Formula; Space group; Case; Theory; Remark; Result; measured
alpha-CsCl; Pm-3m; -; r2SCANh; -; computed energy band gap 6.63 eV; band gap = 8.3 eV (CsCl type, mostly low-temperature values)
osmium digermanide; C2/m; -; HSE06+D3; -; formation energy per atom -0.24 eV per atom; -
lanthanum tritelluride; Cmcm; -; rev-vdW-DF2; -; "lattice parameter a 4.414 Å; b-axis lattice constant 26.363 Å; lattice parameter c 4.415 Å"; a = 4.404, c = 4.421 Å (single crystal, synchrotron X-ray diffraction, on the paper's own axes)
IrGe; Pnma; -; LAK; -; formation energy per atom -0.33 eV per atom; formation enthalpy = -66.2 kJ/mol, or -0.343 eV per atom (by direct synthesis calorimetry)
Li2In2SiS6; Cc; r2SCAN-optimized structure; r2SCANh; -; computed energy band gap 3.27 eV; band gap = 3.61 eV
spinel ZnCr2Se4; -; -; r2SCAN-L; -; lattice parameter a 10.548 Å; a = 10.497 Å (spinel)
sodium lutetium sulfide; R-3m; r2SCAN-optimized structure; PBE0; -; computed minimum direct band gap 5.06 eV; -
scheelite-type europium(II) tungstate; -; -; HSE06+D3; D3 may have made this false; computed energy band gap 1.99 eV; -
beryllium aluminium oxide; Pnma; -; vdW-DF2; -; "elastic stiffness c33 474 GPa; elastic stiffness c44 130 GPa; elastic stiffness c66 117 GPa"; -
marcasite FeTe2; Pnnm; -; MS2; -; Fe spin magnetic moment ms 0.00 Bohr magnetons; -
orthoferrite YFO; -; -; RPBE; -; maximum Gamma-point phonon wavenumber with the LO-TO correction 543 1/cm; -
3R-copper aluminum dioxide; -; -; r2SCANh; of the electrons alone, at long wavelengths; "refractive index (RI) 2.20; double refraction 0.319"; -
Nd4InSbS9; P43212; -; r2SCAN+D4; -; "lattice parameter a 10.157 Å; lattice parameter c 27.952 Å"; a = 10.072, c = 27.829 Å (293 K, diffraction)
Na2SrGeS4; R3c; -; DFT (PBEsol); -; computed minimum direct band gap 2.59 eV; band gap = 3.8 eV (powder, optical absorption edge)
cubic CaZrO3; Pm-3m; on the r2SCAN structure; RPA; from hcp Zr; formation energy per atom -3.38 eV per atom; CaZrO3 (Pnma): formation enthalpy = -1776 kJ/mol, or -3.682 eV/atom (powder, 298.15 K, hydrofluoric acid solution calorimetry)
dinickel boride; I4/mcm; -; PET-OMat (a learned potential that was trained on PBE), at its own relaxed structure and not DFT's; -; volume 8.7 Å3/atom; volume = 8.82 Å³/atom (diffraction)
CoPS3; C2/m; -; DFT (PBE); -; Co spin magnetic moment ms 0.79 Bohr magnetons; ordered moment = 3.5 μB (monoclinic layered, single crystal, for Co, 10 K, single-crystal neutron diffraction)
Cu2MgSiS4; Pmn21; -; B3LYP; -; computed energy band gap 3.23 eV; band gap = 3.2 eV (orthorhombic)
terbium iron garnet (TbIG); -; -; PBE+D3; -; "elastic stiffness c33 246 GPa; elastic stiffness c44 67.3 GPa; elastic stiffness c66 67.3 GPa"; -
BaMn2Sb2; I4/mmm; -; vdW-DF2; -; "longitudinal sound speed 3.14 km/s; S-wave velocity VS 1.64 km/s; Debye temperature (ΘD) 174 K"; Debye temperature = 202 K (tetragonal ThCr2Si2-type, calorimetric, heat capacity)
BaMgF4; Cmc21; -; DFT (PBE); -; electronic contribution to the dielectric constant 2.27; -
fcc Ir; Fm-3m; -; AM05; -; magnetization M 0.00 Bohr magnetons per atom; -
RbPb2Br5; I4/mcm; lattice parameters and atomic positions from r2SCAN+rVV10; PBE0; -; computed energy band gap 4.50 eV; optical gap = 3.36 eV (tetragonal (NH4)Pb2Br5 type, powder, 300 K, diffuse reflectance UV-Vis)
CdCl2-type cobaltous chloride; R-3m; -; PBEsol+U; of the electrons alone, at long wavelengths, on the crystal relaxed again in that; "refractive index (RI) 1.89; double refraction 0.322"; refractive index = 1.51 (at 630 nm)